{"compound": "ZrVWC₂", "space_group": "#160", "method": "DFT-PBEsol", "remark": "doubtful", "lattice constant c [Å]": 21.71, "mean distance from the Zr site to its 3 nearest neighbours [Å]": 2.223}
{"compound": "LaPd₂Ga₃", "space_group": "#191", "system": "(101̄0)-plane biaxial strain: +1.2%", "experiment": "unstrained LaPd2Ga3 (P6/mmm): a = 5.444, c = 4.276 Å (diffraction)", "method": "DFT-r2SCAN", "lattice constant c [Å]": 4.357, "density [g/cm³]": 8.349, "mean distance to the nearest neighbour [Å]": 2.752, "shortest distance from Pd to its first shell of neighbours [Å]": 2.675, "longest distance from Pd to its first shell of neighbours [Å]": 2.690, "strain normal to the (10-10) plane [%]": -0.948}
{"compound": "LaZnPO", "space_group": "#129", "system": "(100)-plane biaxial strain: +1%", "experiment": "unstrained LaZnPO (P4/nmm): a = 4.04, c = 8.91 Å", "method": "DFT-PBE", "lattice constant c [Å]": 9.041, "density [g/cm³]": 5.610, "mean distance to the nearest neighbour [Å]": 2.432, "shortest distance from O to its first shell of neighbours [Å]": 2.371, "longest distance from O to its first shell of neighbours [Å]": 2.388, "strain normal to the (100) plane [%]": -0.458}
{"compound": "KYAl₂Sb₂", "space_group": "#25", "system": "at 3 gigapascals", "method": "DFT-PBE", "remark": "doubtful", "lattice constant c [Å]": 9.439}
{"compound": "Na₂HfMoO₆", "space_group": "#146", "system": "uniaxial [11̄00] strain of +1.5%", "method": "DFT-PBEsol", "lattice constant c [Å]": 13.51, "density [g/cm³]": 5.791, "mean distance to the nearest neighbour [Å]": 2.028, "shortest distance from Na to its first shell of neighbours [Å]": 2.411, "longest distance from Na to its first shell of neighbours [Å]": 2.498, "mean transverse strain [%]": -0.603}
{"compound": "ordered Hf₀.₅Zr₀.₅C", "space_group": "#166", "system": "(112̄0)-plane biaxial strain: +0.8%", "method": "DFT-PBEsol", "lattice constant c [Å]": 16.20, "density [g/cm³]": 9.661, "mean distance to the nearest neighbour [Å]": 2.318, "shortest distance from Zr to its first shell of neighbours [Å]": 2.336, "longest distance from Zr to its first shell of neighbours [Å]": 2.350, "strain normal to the (11-20) plane [%]": -0.408}
{"compound": "ordered Na₀.₅Li₀.₅I₃O₈", "space_group": "#81", "system": "(100)-plane biaxial strain: -0.8%", "method": "DFT-PBE", "lattice constant c [Å]": 5.981}
{"compound": "HfTaV₄", "space_group": "#166", "system": "(112̄0)-plane biaxial strain: -1.5%", "method": "DFT-PBE", "lattice constant c [Å]": 25.04, "density [g/cm³]": 9.919, "mean distance to the nearest neighbour [Å]": 2.641, "shortest distance from V to its first shell of neighbours [Å]": 2.484, "longest distance from V to its first shell of neighbours [Å]": 3.123, "strain normal to the (11-20) plane [%]": 2.446}